DFT results

formula & symmetry & method & volume [Å³ per atom] & experimental value \\
\hline
KTlCl4 & I41/a & r²SCAN+rVV10 & 29.4 & volume = 30.33 Å³/atom (diffraction) \\
TiSn3O8 & Immm & r²SCAN+rVV10 & 11.6 & - \\
Ag1 Al1 Cd2 Te4 & I-42m, no. 121 & DFT (r2SCAN) & 32.9 & - \\
Co3 Mn2 Si1 & P63/mmc, no. 194 & DFT-PBEsol & 11.0 & - \\
Ba2 In1 Na2 & P4/mbm, no. 127 & DFT (r2SCAN) & 40.5 & - \\
Mn2 O5 V1 & C2/c, no. 15 & DFT (r2SCAN) & 12.2 & - \\
Cd1 In2 Se4 & P-3m1, no. 164 & HSE06+D3 & 26.6 & - \\
B1 MgS & - & DFT (r2SCAN) & 17.6 & volume = 17.61 Å³/atom (diffraction) \\
Ga1 Rh1 Zr4 & P4/mcc, no. 124 & DFT (r2SCAN) & 20.1 & - \\
Ge1 Ni1 Sb1 & P21/c, no. 14 & r²SCAN+rVV10 & 17.8 & - \\
Al2 Mo1 Ti3 & P-3m1, no. 164 & DFT (r2SCAN) & 15.9 & - \\
Sc2HfN3 & P-3m1 & DFT (r2SCAN) & 11.4 & - \\
CaZnF4 & I41/a & DFT (r2SCAN) & 12.7 & volume = 13.00 Å³/atom (diffraction) \\
BaMn2CmO6 & P4/mmm, no. 123 & r²SCAN+U & 11.8 & - \\
S1 Se1 Sn2 & P21/m, no. 11 & r²SCAN+rVV10 & 25.9 & - \\
HgCd2Se3 & Imm2 & r²SCAN+rVV10 & 28.6 & - \\
Ga1 Se1 Zr1 & P4/nmm, no. 129 & DFT (r2SCAN) & 19.4 & - \\
Cu2MgSnS4 & P-42m & DFT (r2SCAN) & 20.6 & - \\
Al9 Cu4 Sc11 & Cmmm, no. 65 & DFT (r2SCAN) & 18.3 & - \\
Be1 Cd1 S2 & I-42d, no. 122 & DFT (r2SCAN) & 19.0 & - \\
Na2 O9 Te4 & P-1, no. 2 & DFT (r2SCAN) & 15.6 & Na2 O9 Te4 (Pccn): volume = 15.48 Å³/atom (298 K, diffraction) \\
DyMoB4 & Pbam & DFT (r2SCAN) & 10.5 & - \\
Y1 Zr1 & Pbcm, no. 57 & DFT-PBEsol & 26.8 & - \\
Sm2Fe4Co13 & R3m & DFT (r2SCAN) & 13.1 & - \\
As2 Sr1 Zn2 & P-3m1, no. 164 & r²SCAN+rVV10 & 22.1 & - \\
Au1 Ga1 Sr1 & P213, no. 198 & DFT (r2SCAN) & 26.1 & - \\
Pa1 S4 Sc1 & R-3m, no. 166 & r²SCANh & 21.4 & - \\
CuCd2AlSe4 & I-4 & DFT (r2SCAN) & 24.9 & - \\
Li2 Mg1 O4 Ti1 & I-4m2, no. 119 & hybrid DFT (HSE06) & 8.8 & - \\
In1 Na1 S2 & I-42d, no. 122 & r²SCAN+rVV10 & 25.7 & In1 Na1 S2 (R-3m): volume = 20.76 Å³/atom (diffraction) \\
Al1 B2 In1 O6 & R-3, no. 148 & DFT (r2SCAN) & 9.1 & - \\
Cu2InAlO4 & P-3m1 & hybrid DFT (HSE06) & 11.8 & - \\